Computed values

DFT (r2SCAN) run on Hg2TeS (P4/mmm) finished: density of states N(E) averaged over approximately EF ± 0.2 eV = 0.444 states/eV per atom, Fermi-surface average of vF = 6.503 10⁵ m/s
DFT-PBE run on MgMn6Ga3As3 (P-6m2), +2.4% biaxial strain in the (0001) plane finished: strain perpendicular to the (0001) plane = -0.968 %
MACE-MPA-0 (machine-learned potential) run on PdNiSi4 (R-3m) (remark: doubtful: it relaxed to a cell whose proportions differ from the given one's by over 8%; without LO-TO splitting) finished: maximum zone-center phonon frequency (no LO-TO splitting) = 306 cm^-1
DFT-PBEsol run on Fe3Si (Pm-3m) finished: maximum atom-resolved spin moment = 2.026 μ_B; vs expt.: Fe3Si (Fm-3m): ordered moment 1.2 μB (for Fe)
DFT-PBE run on InSc3O6 (Cm) finished: hole effective mass (harmonic mean over directions) = 2.789 m₀
DFT-PBEsol run on GdLaPd4 (F-43m), +2% biaxial strain in the (001) plane, other dimensions held finished: net spin moment = 1.17 Bohr magnetons per atom
SevenNet-0 (machine-learned potential) run on WNbS3Se (P3m1) (remark: doubtful: it includes the strain energy of another functional's geometry) finished: formation energy = -0.83 eV per atom
DFT (r2SCAN) run on ThSi (Pnma) finished: formation energy = -0.73 eV per atom; vs expt.: formation enthalpy -126 kJ/mol (298 K)
DFT-PBEsol run on InGa5N6 (Cm) finished: mean atomic volume = 12.0 Å³/atom
EAM (force field) run on Pt2CoCu9 (P4/mmm) finished: elastic modulus C44 = 86.40 GPa
DFT-PBEsol run on Ti2VWMn4 (R-3m) finished: mean atomic volume = 12.4 Å³/atom
DFT (r2SCAN) run on HfTi3Si4 (Pm) finished: density of states N(E) averaged over approximately EF ± 0.2 eV = 0.264 states/eV per atom
MACE-MPA-0 (machine-learned potential) run on IrPd2NiSi4 (Pm) finished: mean atomic volume = 14.1 Å³/atom
LDA (VWN) run on LaYCo4P4 (C2/m), spins ferromagnetic finished: density of states N(E) averaged over approximately EF ± 0.2 eV = 0.580 states/eV per atom, near-EF spin polarization = -10.27 %, maximum atom-resolved spin moment = 0.656 μ_B
DFT (r2SCAN) run on InGa2ScN4 (P-42m) finished: calculated minimum direct band gap = 2.311 eV
DFT-PBEsol run on Hf2Te3S3, isolated sheet (remark: doubtful) finished: WF = 4.66 eV
DFT (r2SCAN) run on B2 CoAl (Pm-3m), -0.5% biaxial strain in the (110) plane finished: minimum optical phonon frequency ω_min at the Γ point (imaginary modes negative) = 347.2 cm^-1
DFT (r2SCAN) run on cubic PbTiO3 (Pm-3m), started as Pmmm finished: calculated minimum direct band gap = 1.965 eV
GFN1-xTB (tight binding) run on SnSi2Ge3 (P3m1), -2.4% biaxial strain in the (11-20) plane finished: mean atomic volume = 24.0 Å³/atom
PBE+D3(BJ) run on α-SnO, -3% biaxial strain in the (001) plane finished: strain perpendicular to the (001) plane = 1.458 %
revPBE run on cubic SnTe, -2% biaxial strain in the (110) plane (remark: without LO-TO splitting) finished: maximum zone-center phonon frequency (no LO-TO splitting) = 31 cm^-1; vs expt.: unstrained SnTe (rock salt, Fm-3m): zone-centre TO phonon 3.2 meV (4 K)
WC run on baddeleyite TiO2, +2% biaxial strain in the (100) plane (remark: doubtful: it includes the strain energy of another functional's geometry) finished: total energy per atom referenced to zero strain = 8.498 meV atom⁻¹
DFT-PBE run on TaSnSe4, isolated sheet, +3% uniaxial strain along a shortest lattice vector finished: calculated Eg = 0.00 eV
DFT-PBEsol run on HfCoSi (F-43m), on the lattice of VCoSi finished: elastic modulus C12 = 253.7 GPa, elastic modulus C44 = 43.14 GPa, maximum atom-resolved spin moment = 0.200 μ_B, Voigt-Reuss-Hill Poisson ratio ν_VRH = 0.406, vL (polycrystal) = 6.125 km s⁻¹, polycrystalline transverse sound velocity = 2.435 km s⁻¹